GeSi7 (space group No. 25), shear strain of +1.5% between the [100] and [010] directions by PET-OMAD-S (machine-learned potential) => lowest optical phonon frequency at Γ (imaginary shown as negative) 100.2 cm^-1
Pb2ZrTiO6 (space group P4mm) by DFT (r2SCAN) (remark: doubtful: it includes the strain energy of another functional's geometry) => enthalpy of formation -2.63 eV/atom
cubic VO, +3% biaxial strain in (110), no Poisson relaxation by DFT-PBEsol => electronic density of states near the Fermi level (within about 0.4 eV) 0.669 states/eV per atom, highest spin moment of any atom 1.975 μ_B, average in-plane stress (tensile positive) 10.78 GPa
Co3ZnF8 (space group P2/m), +3% uniaxial strain along [010] by WC => highest spin moment of any atom 2.622 μ_B
Sb2Se2Te (space group R-3m) by DFT (LDA) => atomic volume 27.3 Å3/atom; vs observed: Sb2Se2Te (R3m): volume = 28.79 Å³/atom (diffraction)
WMoO6 (space group No. 35), uniaxial strain ε = +1.5% along [001] by DFT-PBEsol (remark: doubtful) => average electron effective mass 0.35 m0
Al2PAs (space group No. 160) by DFT-PBE => lattice constant a 3.971 angstrom, unit-cell edge length c 19.46 angstrom, volumetric mass density 2.995 g/cm^3, mean nearest-neighbour (NN) spacing 2.410 angstrom, minimum first-shell coordination distance d_min of As 2.452 angstrom, longest As–neighbour distance in the first coordination sphere 2.478 angstrom
Al4PAs3 (space group I-42m) by GFN1-xTB (tight binding) => atomic volume 21.5 Å3/atom
CuIn3As2Se2 (space group No. 115), uniaxial strain ε = -3% along [110] by PET-MAD-S 1.6 (machine-learned potential) => strain-induced change in total energy 3.103 meV atom⁻¹, uniaxial tensile stress (negative in compression) -1.179 GPa
TaNb3Se8 (space group No. 10), lattice fixed to that of TaNb3S8 by PBE+D3(BJ) => mean nearest-neighbour (NN) spacing 2.561 angstrom, ⟨dNN⟩ (Se site, 3-fold coordination) 2.562 angstrom
thortveitite-type Sc2Si2O7 by DFT-PBEsol => calculated VBM–CBM gap 4.28 eV
Al2AsSb (space group No. 115), uniaxial strain ε = -3% along [100] by GW (G₀W₀@PBEsol) => calculated VBM–CBM gap 1.08 eV